hexagonal TiAg2 (P6/mmm) by r²SCAN+D4 → theoretical density 8.70 g/cm^3, D(E_F) 0.745 per eV per atom
tetragonal TaF (tantalum monofluoride) (P4_2/m) by DFT (r2SCAN) → atomic volume 17 Å^3/atom
tetragonal K3RuO3 (P4_2/mnm) by DFT (r2SCAN) → largest atomic magnetic moment 1.55 Bohr magnetons, volume magnetization μ_0M 0.00 T, energetic preference for ferromagnetism over the lowest-lying alternative ordering -63 meV per magnetic atom
orthorhombic HfCoP (Pnma) by DFT (r2SCAN) → calculated bandgap 0.0 eV
monoclinic Al3Sn2F17 (Cm) by DFT (r2SCAN) → atomic volume 14 Å^3/atom
orthorhombic Hf2TiO5 (Pca2_1) by r²SCAN+U → formation enthalpy -3.5 eV atom⁻¹
monoclinic Tl2HgCd3Te5 (Cm) by r²SCAN+rVV10 → shear modulus 11 GPa, Young modulus 30 GPa
trigonal Al2As3F15 (P31m) by DFT (r2SCAN) → net magnetization 0.0 μB per atom
monoclinic AuHfTiO5 (P2_1/c) by r²SCAN+U → calculated lowest direct bandgap 1.39 eV
CuMgV2O6 (C2) by r²SCAN+U (remark: the magnetic order is undecided) → largest atomic magnetic moment 0.80 Bohr magnetons, volume magnetization μ_0M 0.11 T, energetic preference for ferromagnetism over the lowest-lying alternative ordering 0.0 meV per magnetic atom
hexagonal NbMnSi (P-62m) by DFT (r2SCAN) → theoretical density 6.78 g/cm^3, energy above the convex hull of competing phases 11 meV/atom, atomization energy per atom 5.38 eV atom⁻¹, D(E_F) 0.56 per eV per atom
orthorhombic Ca2Cu3O5 (Cmmm) by r²SCAN+U → largest atomic magnetic moment 0.59 Bohr magnetons, volume magnetization μ_0M 0.00 T
Mn3IrCu2 (C2/m) by DFT (r2SCAN) → largest atomic magnetic moment 3.70 Bohr magnetons, volume magnetization μ_0M 0.00 T, magnitude of the spin polarization at the Fermi level 0.00 %, energetic preference for ferromagnetism over the lowest-lying alternative ordering -270 meV per magnetic atom
cubic Cs3SbTe4 (I-43m) by hybrid DFT (HSE06) → calculated lowest direct bandgap 1.54 eV
monoclinic Sr4ON2 (P2/m) by DFT (r2SCAN) → largest atomic magnetic moment 0.25 Bohr magnetons, volume magnetization μ_0M 0.01 T, magnitude of the spin polarization at the Fermi level 43 %, energetic preference for ferromagnetism over the lowest-lying alternative ordering -54 meV per magnetic atom
WFeSi (Pnma), double counting: fixed, bands: pbesol, kelvin: 600 by PBEsol+DMFT at 600 K with a fixed double counting → smaller of the magnetic-ion shares of the valence and conduction band edge states in DMFT, taken as 0 when no gap exists or a wide band sets it 0.00 %
cubic Cs4SiI3 (I-43m), (110) slab by DFT (r2SCAN) → surface energy σ 0.1 J/m^2
cubic Co8B (Fm-3m), (111) slab by DFT (r2SCAN) → WF 5.2 eV
Sc5Pt2 (C2/c) by DFT (r2SCAN) → theoretical density 6.69 g/cm^3, energy above the convex hull of competing phases 39 meV/atom, atomization energy per atom 5.35 eV atom⁻¹, D(E_F) 1.33 per eV per atom
monoclinic YSbSe4 (Pc) by HSE06+D3 → atomic volume 25 Å^3/atom
chalcopyrite zinc tin arsenide, (110) slab by r²SCAN+rVV10 → valence band maximum below the vacuum level 5.1 eV
tetragonal CoZn (P4/mmm) by DFT (r2SCAN) → atomic volume 12 Å^3/atom
monoclinic BaHg2(AsO4)2 (P2_1/c), (111) slab by DFT (r2SCAN) → surface energy σ 0.5 J/m^2
Ti3N (R-3) by DFT (r2SCAN) → net magnetization 0.0 μB per atom
monoclinic Pt3Ge5 (Pm) by DFT (r2SCAN) → atomic volume 18 Å^3/atom
rhombohedral Pd3Sn2Se2 (R-3m), (01-15) slab by r²SCAN+rVV10 → WF 4.8 eV
hexagonal Ga3AlN4 (P6_3mc) by G0W0 with the Wannier-Mott model (from r²SCAN) (remark: with the binding by the Wannier-Mott model) → calculated E_g^opt (G0W0+BSE) 4.09 eV, lowest direct exciton energy (G0W0+BSE) 4.09 eV [expt.: Ga3AlN4 (alloy, P63mc): band gap 3.95 eV (film, 106 nm, 300 K, spectroscopic ellipsometry)]
orthorhombic SrCdGe (Pnma) by r²SCAN+rVV10 → K_0 51 GPa
tetragonal AgZn2InSe4 (I-4) by r²SCAN+rVV10 → shear modulus 20 GPa, Young modulus 55 GPa
orthorhombic NaAlTe2 (Pmc2_1) by hybrid DFT (HSE06) → calculated bandgap 2.0 eV
trigonal CuGe2Sb2 (P-3m1) by r²SCAN+rVV10 → net magnetization 0.0 μB per atom
tetragonal Sr2Al2HfO7 (P-42_1m), (201) slab by DFT (r2SCAN) → surface energy σ 1.0 J/m^2